First-principles data

r²SCAN predicts that B2 cesium iodide (remark: without LO-TO splitting) has a highest Γ-point phonon frequency of 58 1/cm. In experiments on it, the highest zone-centre phonon is 63.7 cm⁻¹ (give or take 1.7). GGA-PBEsol gives β1-Cu3Al (space group Fm-3m) (+1.5% uniaxial strain along [111]) (remark: without LO-TO splitting) a highest Γ-point phonon frequency of 300 1/cm. HSE gives Al$_{3}$PSb$_{2}$ (space group P3m1) (keeping the Ga$_{3}$PSb$_{2}$ lattice) (remark: without LO-TO splitting) a highest Γ-point phonon frequency of 429 1/cm. GGA-PBEsol gives B4CO4 (space group I-4) (at 5 GPa) (remark: without LO-TO splitting) a highest Γ-point phonon frequency of 1182 1/cm. GGA-PBEsol gives SnSi2Ge2 (space group Cm) (at 0.5 GPa) (remark: without LO-TO splitting) a highest Γ-point phonon frequency of 398 1/cm. GGA-PBEsol predicts that Cd$_{4}$S$_{4}$SeZn (space group R3m) (+3.6% equibiaxial strain in (0001), other strain components zero) (remark: without LO-TO splitting) has a highest Γ-point phonon frequency of 296 1/cm. rVV10 gives GaSnSe3 (space group P-31m) (remark: without LO-TO splitting) a highest Γ-point phonon frequency of 217 1/cm. GGA-PBEsol gives Cd4SeTe3 (space group Pm) (-0.5% biaxial strain in the (001) plane) (remark: without LO-TO splitting) a highest Γ-point phonon frequency of 176 1/cm. GGA-PBEsol gives cubic perovskite CsF$_{3}$Hg (remark: without LO-TO splitting) a highest Γ-point phonon frequency of 361 1/cm. LDA gives Ti6As (space group P-31m) (remark: without LO-TO splitting) a highest Γ-point phonon frequency of 366 1/cm. r²SCAN gives CsLiMnTe$_{2}$ (space group I$\bar{4}$m2) (remark: not the ground state; without LO-TO splitting) a highest Γ-point phonon frequency of 312 1/cm. MACE-MPA-0 (machine-learned potential) predicts that Sr2Al2O5 (space group C2/m) (remark: without LO-TO splitting) has a highest Γ-point phonon frequency of 708 1/cm. rVV10 predicts that Nb2O2IBr3 (space group P1) (+3% uniaxial strain along [010]) (remark: without LO-TO splitting) has a highest Γ-point phonon frequency of 409 1/cm. vdW-DF-C09 gives AgBa$_{4}$ (space group Pm$\bar{3}$m) (remark: without LO-TO splitting) a highest Γ-point phonon frequency of 148 1/cm. r²SCAN predicts that Cu$_{2}$HfPt (space group P4/mmm) (remark: without LO-TO splitting) has a highest Γ-point phonon frequency of 186 1/cm. r²SCAN predicts that Al$_{3}$As$_{2}$GaSb$_{2}$ (space group P3m1) ([0001], [11$\bar{2}$0] shear strain component = +1.12%) (remark: without LO-TO splitting) has a highest Γ-point phonon frequency of 364 1/cm. r²SCAN predicts that aluminum antimonide (AlSb) (space group P6$_{3}$/mmc) ((0001) plane strained biaxially by +1%) (remark: without LO-TO splitting) has a highest Γ-point phonon frequency of 306 1/cm. Experimentally, unstrained AlSb (F-43m) has a highest zone-centre phonon of 319 cm⁻¹ (infrared reststrahlen reflectivity). r²SCAN gives B-vanadium(V) oxide ((010) plane strained biaxially by +4.5%) (remark: without LO-TO splitting) a highest Γ-point phonon frequency of 955 1/cm. In the lab, unstrained V2O5 (Pmmn) shows a highest zone-centre phonon of 992 cm⁻¹ (Raman spectroscopy). GGA-PBEsol predicts that I$_{3}$InNa$_{2}$ (space group Immm) (remark: without LO-TO splitting) has a highest Γ-point phonon frequency of 138 1/cm. r²SCAN gives Al$_{3}$AsSb$_{2}$ (space group I$\bar{4}$m2) (under uniaxial strain of +1.5% in the [001] direction) (remark: without LO-TO splitting) a highest Γ-point phonon frequency of 357 1/cm. r2SCAN+D3(BJ) gives MoNb$_{2}$S$_{5}$Se (space group Cm) (remark: without LO-TO splitting) a highest Γ-point phonon frequency of 405 1/cm. r²SCAN gives GaInO$_{6}$Sc$_{2}$ (space group P$\bar{3}$m1) (pressurized to 3 GPa) (remark: without LO-TO splitting) a highest Γ-point phonon frequency of 679 1/cm. PBEsol+D3 gives BaBi$_{2}$Na$_{2}$Sr (space group P$\bar{4}$m2) (remark: without LO-TO splitting) a highest Γ-point phonon frequency of 157 1/cm. r²SCAN gives Al$_{3}$As$_{5}$B$_{2}$ (space group Imm2) (remark: without LO-TO splitting) a highest Γ-point phonon frequency of 595 1/cm.